{"formula": "LiEuO2", "sg": "P21/c, no. 14", "xc": "r2SCAN", "average volume per atom [Å3/atom]": 13.8}
{"formula": "Ra3(O2)F4", "sg": "C2/m", "xc": "r2SCAN+rVV10", "average volume per atom [Å3/atom]": 20.0}
{"formula": "Mn2CoGe", "sg": "Imm2", "xc": "r2SCAN", "average volume per atom [Å3/atom]": 13.1}
{"formula": "RbCoO2", "sg": "Ima2, no. 46", "xc": "r2SCAN+rVV10", "average volume per atom [Å3/atom]": 16.0}
{"formula": "Bi7O5F11", "sg": "C2, no. 5", "xc": "r2SCAN+rVV10", "average volume per atom [Å3/atom]": 14.6, "lab value": "volume = 14.85 Å³/atom (293 K, diffraction)"}
{"formula": "NaLaOS", "sg": "P4/nmm, no. 129", "xc": "r2SCANh", "average volume per atom [Å3/atom]": 19.8}
{"formula": "Ba2NH", "sg": "R-3m", "xc": "r2SCANh", "average volume per atom [Å3/atom]": 24.0, "lab value": "volume = 23.97 Å³/atom (293 K, diffraction)"}
{"formula": "keatite (SiO2)", "sg": "P43212, no. 96", "xc": "r2SCAN", "average volume per atom [Å3/atom]": 13.6, "lab value": "volume = 13.34 Å³/atom (diffraction)"}
{"formula": "CdClF", "sg": "Imma, no. 74", "xc": "r2SCAN", "average volume per atom [Å3/atom]": 21.4}
{"formula": "Rb3NaHf2S6", "sg": "C2/m, no. 12", "xc": "r2SCAN", "average volume per atom [Å3/atom]": 25.2}
{"formula": "CsOs(PO4)2", "sg": "C2/m, no. 12", "xc": "r2SCAN", "average volume per atom [Å3/atom]": 15.7}
{"formula": "inverse spinel NiFe2O4", "sg": "Imma, no. 74", "xc": "r2SCAN+U", "average volume per atom [Å3/atom]": 10.8}